First-principles data

HSE06 hybrid DFT run on Y4SnSiS2 (I-4m2) finished: average DOS within approximately ±0.4 eV of the Fermi level = 0.164 states/eV per atom, VRH shear modulus G = 48.59 GPa, Hill Young's modulus E_H = 119.2 GPa, highest Γ-point phonon frequency of the simulation cell = 287.1 cm^-1, energy of mixing ΔE_mix (reference states: Y2SiS and Y2SnS, both in space group I41/amd) = 18.69 meV/atom, ν_H = 0.227
OFR2 run on strontium titanium oxide (P2_1/m, no. 11), (100) surface, film thickness 21.5 Å finished: ionization potential = 5.27 eV [experimental value: SrTiO3 (cubic perovskite, Pm-3m): ionisation energy 7.5 eV ((001) face, photoelectron spectroscopy)]